Simulation summary

formula; space group; system; functional; result; expt.
W3Re; Immm; +0.8% uniaxial strain along [010]; r2SCAN; "longest distance from W to its first shell of neighbours 2.743 Å; mean transverse strain -0.226 %"; -
rutile niobium dioxide; -; at 8 GPa; PBE; volume 11.9 Å³/atom; NbO2 (I41/a) at ambient pressure: volume = 11.69 Å³/atom (diffraction)
ordered CuCl0.25I0.75; Cm, No. 8; at 1 GPa; PBEsol; "longest distance from Cl to its first shell of neighbours 2.388 Å; change in volume -1.941 %"; -
Ba3La2Bi3; P-4m2; -; PBE; "lattice constant a 4.872 Å; lattice constant c 14.06 Å; density 6.552 g/cm³; mean distance to the nearest neighbour 3.512 Å"; -
ordered In0.5Ga0.5Se; P3m1, No. 156; ε_biax = -0.75% in the (0001) plane; HSE06@PBE; theoretical smallest direct gap 1.349 eV; -
SnSSe; -; freestanding sheet; PET-OMat-S (machine-learned potential); energy of formation -0.36 eV/atom; -
Al4CuCo; P4/mmm, No. 123; lattice fixed to that of IrCuAl4; r2SCAN; density of states within about 0.2 eV of the Fermi level 0.478 states/eV per atom; -
SRO (SrRuO3); I4/mcm, No. 140; ε_biax = +0.75% in the (001) plane; PBEsol; "density of states within about 0.2 eV of the Fermi level 0.579 states/eV per atom; spin polarisation near the Fermi level -18.73 %; largest spin moment on one atom 1.065 μB; energy relative to the unstrained cell 1.184 meV/atom; mean in-plane stress, positive in tension 2.236 GPa"; unstrained SrRuO3 (perovskite, Pnma): ordered moment = 1.4 μB (for Ru, neutron diffraction)